Simulation summary

TlTaS₃ [P6₃mc] by r²SCAN+rVV10 -> net moment 0.0 μB/atom
Cs₂TiAl₂As₄ [P4₂/mcm] by r²SCAN+rVV10 -> net moment 0.0 μB/atom
BaSr₂SnS₄ [P4/mmm] by r²SCAN -> volume 28 Å³/atom
Hf₂SnO₆ [Pca2₁] by r²SCAN -> volume 12 Å³/atom
MgCu₄Sn [F4̄3m] by PBE -> shear modulus 55.3 GPa, Young's modulus 140 GPa
NaLiTe [P63/mmc] by r²SCAN -> shear modulus 15 GPa, Young's modulus 37 GPa
LiNiGe [Pnma] by r²SCAN -> energy of formation -0.4 eV/atom
Ca₂SbCl [I4₁/amd] by diffusion Monte Carlo on cohesion (with LDA's fixed nodes, against r²SCAN+rVV10) -> correction by diffusion Monte Carlo to the cohesive energy -0.34 eV per atom
SmRuSi [P4/nmm] by PBE (remark: 4f moments left out) -> net moment 0.0 μB/atom; vs measured: saturation moment per atom = 0.05 μB (magnetization)
phenakite-type Li₂BeF₄ by DD-r²SCANH -> excess of the least direct gap over the band gap by DD-r2SCANH 0.00 eV
TiNi₃ [R3̄m] by r²SCAN -> volume 11 Å³/atom; vs measured: TiNi3 (P63/mmc): volume = 11.67 Å³/atom (diffraction)
NaRuO3 [Pnna] by r²SCAN -> net moment 0.2 μB/atom
chalcopyrite-type CuPN₂ by r²SCAN -> energy of formation -0.3 eV/atom
TlLuSe₂ [P6₃/mmc] by r²SCAN+rVV10 -> energy of formation -1.5 eV/atom
Mn₃InB [Pm3̄m], double counting: fixed, kelvin: 600 by PBEsol+DMFT at 600 K with a fixed double counting -> magnetic ions' share of the states at the poorer edge of the gap by DMFT, taken as 0 if there is no gap or a wide band sets it 0.0 %
SnP₂Se₆ [R3] by HSE06 with spin-orbit coupling -> calculated band gap 1.3 eV